Computed values

Compound & Space group & System & Functional & Remark & Result & lab value \\
\hline
L12 Co$_{3}$Ti & - & -2.4% (111) biaxial strain & r2SCAN+rVV10 & doubtful & density of states within about 0.2 eV of the Fermi energy 0.818 states/eV per atom; average Fermi velocity 2.871 10⁵ m/s; spin polarization near the Fermi level -91.34 %; highest spin magnetic moment among all atomic sites 1.231 Bohr magnetons & - \\
cubic CoGeSi & F$\bar{4}$3m, No. 216 & - & PBEsol & - & bulk resistivity at room temperature 16.1 micro-ohm cm & - \\
tetragonal Zn$_{2}$RhSc$_{3}$ & P4/mmm, No. 123 & - & LDA & - & density of states within about 0.2 eV of the Fermi energy 0.776 states/eV per atom & - \\
orthorhombic AuIr$_{2}$ScB$_{2}$ & Cmmm, No. 65 & - & r²SCAN & - & mean atomic volume 13.6 Å^3/atom & - \\
trigonal WHfSi$_{2}$C$_{4}$ & P3m1, No. 156 & - & r²SCAN & - & formation energy from the elements 0.01 eV/atom & - \\
P-AlTi$_{3}$C & - & uniaxial strain ∥ [110]: +0.75% & r2SCAN-L & - & theoretical bandgap energy 0.00 eV & - \\
GaAl3AsSb3 & R3m & +1.5% uniaxial strain along [1-100] & r²SCAN & without LO-TO splitting & highest optical phonon frequency at Γ 355 1/cm & - \\
orthorhombic ordered Zr$_{0.5}$Ti$_{1.5}$N & Amm2, No. 38 & - & HSE06 & - & density of states within about 0.2 eV of the Fermi energy 0.347 states/eV per atom & - \\
HfPt2In & P4/mmm & - & PBEsol & - & mean atomic volume 18.0 Å^3/atom & - \\
monoclinic Sn$_{2}$CdBeSbAs$_{3}$ & Cm, No. 8 & -1.2% (001) biaxial strain & HISS & - & mean atomic volume 25.7 Å^3/atom & - \\
orthorhombic Ta$_{2}$MgO$_{6}$ & Imm2, No. 44 & - & HSE06 & - & theoretical lowest direct bandgap 4.633 eV & Ta2MgO6 (P42/mnm): optical gap = 4.28 eV (at an unstated temperature, from the absorption edge in transmission, on a single crystal) \\
SnCdS2 & P3m1 & on the lattice of SnHgS2 & AM05 & doubtful & average Fermi velocity 3.514 10⁵ m/s & - \\
orthorhombic NiRh$_{2}$Mg$_{3}$ & Cmmm, No. 65 & - & r²SCAN & - & electron-phonon mass enhancement parameter λ 0.140; average distance an electron travels between collisions at room temperature 19.03 nm & - \\
SnSiO4 & P63 & - & PBEsol & - & m$_{e}$* 0.58 m₀ & - \\
InIBr2 & Cm & - & HSE06+BSE & - & exciton binding energy (lowest direct state) 0.864 eV & - \\
monoclinic LuAcO$_{2}$Se & C2/m, No. 12 & - & SG4 & - & direction-averaged hole mass m$_{h}$ (harmonic mean) 1.104 m₀ & - \\